1. monoclinic Al$_{4}$GeO$_{8}$ in C2/m: r2SCAN meta-GGA bulk modulus B$_{0}$ 193 GPa
2. Mg3GaN in Pm-3m: r2SCAN meta-GGA bulk modulus B$_{0}$ 81 GPa
3. Bi2Sb2Te3 in R-3m: r2SCAN+rVV10 bulk modulus B$_{0}$ 35 GPa
4. monoclinic Rb$_{2}$InTe$_{2}$ in P2$_{1}$/c: r2SCAN+rVV10 bulk modulus B$_{0}$ 14 GPa
5. triclinic K$_{2}$Ca$_{4}$Si$_{8}$O$_{21}$ in P-1: r2SCAN meta-GGA bulk modulus B$_{0}$ 72 GPa
6. MnO2 in Fd-3m: r2SCAN+U bulk modulus B$_{0}$ 112 GPa [experimental value: MnO2 (pyrolusite, P42/mnm): bulk modulus 260 GPa (isothermal)]
7. tetragonal Fe$_{4}$Pt in I4/m: r2SCAN meta-GGA bulk modulus B$_{0}$ 197 GPa
8. tetragonal RbCaSb in P4/nmm: r2SCAN meta-GGA bulk modulus B$_{0}$ 19 GPa
9. cubic ZrTi$_{3}$N in Pm-3m: r2SCAN meta-GGA bulk modulus B$_{0}$ 154 GPa
10. CaRuO4 in P-1: r2SCAN meta-GGA bulk modulus B$_{0}$ 84 GPa
11. monoclinic Ca$_{3}$YTi$_{4}$O$_{12}$ in Pm: r2SCAN+rVV10 bulk modulus B$_{0}$ 197 GPa
12. orthorhombic ScPO$_{4}$ in Cmcm: r2SCAN+U bulk modulus B$_{0}$ 102 GPa
13. 3C-SiC in F-43m: r2SCAN+rVV10 bulk modulus B$_{0}$ 229 GPa [experimental value: bulk modulus 224 GPa (β (cubic))]
14. tetragonal CuMg$_{2}$AlS$_{4}$ in I-42m: r2SCAN meta-GGA bulk modulus B$_{0}$ 71 GPa
15. monoclinic Mg$_{3}$Hg$_{2}$Se$_{5}$ in C2: r2SCAN+rVV10 bulk modulus B$_{0}$ 51 GPa
16. rhombohedral Sc$_{2}$TeS in R3m: r2SCAN meta-GGA bulk modulus B$_{0}$ 86 GPa
17. orthorhombic Nb$_{4}$GaC$_{2}$ in Cmcm: r2SCAN meta-GGA bulk modulus B$_{0}$ 224 GPa
18. rhombohedral MgFe(CO$_{3}$)$_{2}$ in R-3: r2SCAN+U bulk modulus B$_{0}$ 121 GPa
19. beta-WB: r2SCAN meta-GGA bulk modulus B$_{0}$ 361 GPa [experimental value: WB (I41/amd): bulk modulus 381 GPa (powder, radial X-ray diffraction in a diamond anvil cell to 36 GPa)]
20. trigonal YSc$_{2}$S$_{3}$ in P-3m1: r2SCAN meta-GGA bulk modulus B$_{0}$ 104 GPa
21. calcite (CaCO$_{3}$): r2SCAN meta-GGA bulk modulus B$_{0}$ 83 GPa [experimental value: bulk modulus 73.3 GPa (calcite, single crystal, 298 K, adiabatic)]
22. trigonal TaGeSi in P3$_{2}$12: r2SCAN meta-GGA bulk modulus B$_{0}$ 179 GPa
23. orthorhombic AgMgGaTe$_{3}$ in C222$_{1}$: r2SCAN meta-GGA bulk modulus B$_{0}$ 42 GPa
24. tetragonal Mn$_{2}$Al in I4/mmm: r2SCAN meta-GGA bulk modulus B$_{0}$ 87 GPa
25. monoclinic La$_{4}$MgMo$_{2}$O$_{12}$ in C2/m: r2SCAN+U bulk modulus B$_{0}$ 121 GPa
26. SrSb in P-62m: r2SCAN meta-GGA bulk modulus B$_{0}$ 34 GPa
27. tetragonal Na$_{2}$CN$_{2}$ in I4/mmm: r2SCAN meta-GGA bulk modulus B$_{0}$ 36 GPa
28. triclinic Hf$_{7}$SiO$_{16}$ in P1: r2SCAN meta-GGA bulk modulus B$_{0}$ 172 GPa
29. monoclinic Y$_{4}$CN in C2/m: r2SCAN meta-GGA bulk modulus B$_{0}$ 76 GPa
30. rhombohedral Co$_{2}$Ni$_{4}$Cu in R-3m: r2SCAN meta-GGA bulk modulus B$_{0}$ 211 GPa
31. orthorhombic Ti$_{2}$ZnN in Cmcm: r2SCAN+rVV10 bulk modulus B$_{0}$ 169 GPa
32. monoclinic Sr$_{4}$Cu$_{2}$O$_{7}$ in P2$_{1}$/c: r2SCAN+rVV10 bulk modulus B$_{0}$ 110 GPa